## Se4SnTa, nanosheet
PW91 results
N(E) within ~0.2 eV of E_F: 0.413 states/eV per atom

## AlN2Sc (P4/mmm)
vdW-DF-C09 results
mean atomic volume: 10.0 Å³ per atom

## Fe2GeSi (P-6m2)
r²SCAN results
net spin moment: 0.87 μ_B/atom
lab value: FeSi0.5Ge0.5 (alloy, P213): saturation moment per atom = 0.1 μB (polycrystal, spontaneous moment)

## hexagonal La2O3 (P-3m1)
r²SCAN results
mean atomic volume: 16.4 Å³ per atom
lab value: La2O3 (Ia-3): volume = 18.62 Å³/atom (diffraction)

## RuSi2 (Fm-3m), on the lattice of CoSi2
PBE results
frequency of the lowest Γ-point optical mode (negative values denote imaginary frequencies): 375.3 1/cm

## HgO14P4V2 (P-1)
SevenNet-l3i5 (machine-learned potential) results
mean atomic volume: 13.1 Å³ per atom
lab value: volume = 12.29 Å³/atom (diffraction)

## MgSnO3 (R3m), -2% biaxial strain in the (0001) plane
optB88-vdW results
mean atomic volume: 13.6 Å³ per atom

## KO6ScZr2 (P4/mmm)
MACE-MPA-0 (machine-learned potential) results
frequency of the lowest Γ-point optical mode (negative values denote imaginary frequencies): -315.2 1/cm